DFT results

At the r2SCAN meta-GGA level, Zr3Cu5 (space group Cmce) (remark: the magnetic order is undecided) shows a largest atomic magnetic moment of 0.10 μB, a magnetization of 0.00 T, a magnitude of the spin polarisation P at the Fermi energy of 0.00 % and a FM stabilisation energy against the most favourable competing order of 0.0 meV per magnetic atom.
According to r2SCAN meta-GGA, Cr3V2Si (space group No. 131) has a largest atomic magnetic moment of 1.13 μB, a magnetization of 0.00 T, a magnitude of the spin polarisation P at the Fermi energy of 0.00 % and a FM stabilisation energy against the most favourable competing order of -10 meV per magnetic atom.
According to r2SCAN meta-GGA, Zr4Co2In4Sn (space group P2/m) has a largest atomic magnetic moment of 1.24 μB, a magnetization of 0.00 T, a magnitude of the spin polarisation P at the Fermi energy of 0.00 % and a FM stabilisation energy against the most favourable competing order of -57 meV per magnetic atom.
According to r2SCAN meta-GGA, Pd3Mn2Ti5 (space group No. 166) has a largest atomic magnetic moment of 2.78 μB, a magnetization of 0.03 T, a magnitude of the spin polarisation P at the Fermi energy of 42 % and a FM stabilisation energy against the most favourable competing order of 25 meV per magnetic atom.
At the r2SCAN meta-GGA level, Tc3Mn4Os (space group Pm) (remark: the magnetic order is undecided) shows a largest atomic magnetic moment of 3.46 μB, a magnetization of 0.00 T, a magnitude of the spin polarisation P at the Fermi energy of 5 % and a FM stabilisation energy against the most favourable competing order of -1 meV per magnetic atom.
At the r²SCAN+U level, MoTcO5 (space group P-62m) (remark: the magnetic order is undecided) shows a largest atomic magnetic moment of 0.54 μB and a magnetization of 0.04 T.
At the DFT (PBEsol) level, Ni9Ge (space group P4/mmm) (remark: the magnetic order is undecided) shows a largest atomic magnetic moment of 0.68 μB, a magnetization of 0.46 T, a magnitude of the spin polarisation P at the Fermi energy of 70 % and a FM stabilisation energy against the most favourable competing order of 0.0 meV per magnetic atom.
According to r2SCAN meta-GGA, Ru3MnSi4 (space group No. 1) has a largest atomic magnetic moment of 3.25 μB, a magnetization of 0.00 T, a magnitude of the spin polarisation P at the Fermi energy of 0.00 % and a FM stabilisation energy against the most favourable competing order of -35 meV per magnetic atom.
At the r²SCAN+U level, Li24Ni9Ge2O25 (space group P-31m) (remark: the magnetic order is undecided) shows a largest atomic magnetic moment of 1.68 μB, a magnetization of 0.12 T and a FM stabilisation energy against the most favourable competing order of -63 meV per magnetic atom.
According to r2SCAN meta-GGA, Mn3Ru (space group P4/mmm) has a largest atomic magnetic moment of 3.69 μB, a magnetization of 0.86 T and a magnitude of the spin polarisation P at the Fermi energy of 39 %.
According to r2SCAN meta-GGA, Sn2MgY3 (space group No. 62) (remark: the magnetic order is undecided) has a largest atomic magnetic moment of 0.13 μB, a magnetization of 0.04 T and a magnitude of the spin polarisation P at the Fermi energy of 12 %.
At the r2SCAN meta-GGA level, Co2B (space group Pnma) shows a largest atomic magnetic moment of 1.44 μB, a magnetization of 0.96 T, a magnitude of the spin polarisation P at the Fermi energy of 50 % and a FM stabilisation energy against the most favourable competing order of 52 meV per magnetic atom. Experiment gives Co2B (I4/mcm) an ordered moment of 0.764 μB (for Co, saturation magnetization) and a saturation moment per atom of 0.507 μB (printed per 3d atom).
At the r²SCAN+U level, MnSO4 (space group Cmcm) shows a largest atomic magnetic moment of 4.25 μB, a magnetization of 0.00 T and a FM stabilisation energy against the most favourable competing order of -5 meV per magnetic atom. Measurements on MnSO4 (Cmcm) find an ordered moment of 4.8 μB (for Mn, 4.2 K, neutron powder diffraction).
According to r2SCAN meta-GGA, Al5InMn3 (space group No. 129) has a largest atomic magnetic moment of 3.30 μB, a magnetization of 0.00 T, a magnitude of the spin polarisation P at the Fermi energy of 0.00 % and a FM stabilisation energy against the most favourable competing order of -43 meV per magnetic atom.
At the r²SCAN+U+rVV10 level, NiSbO5P (space group No. 19) shows a largest atomic magnetic moment of 1.70 μB, a magnetization of 0.00 T and a FM stabilisation energy against the most favourable competing order of -3 meV per magnetic atom.
According to r2SCAN meta-GGA, MnGeSi2N5 (space group Cm) (remark: the magnetic order is undecided) has a largest atomic magnetic moment of 2.97 μB and a magnetization of 0.00 T.
According to r2SCAN meta-GGA, FePd7Be8 (space group I4132) (remark: the magnetic order is undecided) has a largest atomic magnetic moment of 2.13 μB, a magnetization of 0.00 T, a magnitude of the spin polarisation P at the Fermi energy of 0.00 % and a FM stabilisation energy against the most favourable competing order of -1 meV per magnetic atom.
At the r²SCAN+U level, TiEuPrO4 (space group No. 2) (remark: 4f moments left out) shows a largest atomic magnetic moment of 6.63 μB, a magnetization of 0.96 T and a FM stabilisation energy against the most favourable competing order of 2 meV per magnetic atom.
At the r²SCAN+rVV10 level, TcClF3 (space group No. 14) shows a largest atomic magnetic moment of 1.48 μB, a magnetization of 0.00 T and a FM stabilisation energy against the most favourable competing order of -30 meV per magnetic atom.
According to r²SCAN+rVV10, Ba2MnAuTe2F3 (space group P-3m1) has a largest atomic magnetic moment of 4.31 μB, a magnetization of 0.00 T and a FM stabilisation energy against the most favourable competing order of -200.1 meV per magnetic atom.
According to r²SCAN+rVV10, Hf6O14 (space group No. 2) has a largest atomic magnetic moment of 0.57 μB, a magnetization of 0.00 T and a FM stabilisation energy against the most favourable competing order of -9.3 meV per magnetic atom.
According to r2SCAN meta-GGA, Pd3OsMn4 (space group No. 107) has a largest atomic magnetic moment of 4.10 μB, a magnetization of 0.00 T, a magnitude of the spin polarisation P at the Fermi energy of 0.00 % and a FM stabilisation energy against the most favourable competing order of -187 meV per magnetic atom.
According to r²SCAN+rVV10, MnMgTe2 (space group No. 156) has a largest atomic magnetic moment of 4.37 μB, a magnetization of 0.00 T and a FM stabilisation energy against the most favourable competing order of -62 meV per magnetic atom.
According to r²SCAN+rVV10, CrZn3P4 (space group P21/c) has a largest atomic magnetic moment of 2.47 μB, a magnetization of 0.00 T, a magnitude of the spin polarisation P at the Fermi energy of 0.00 % and a FM stabilisation energy against the most favourable competing order of -126 meV per magnetic atom.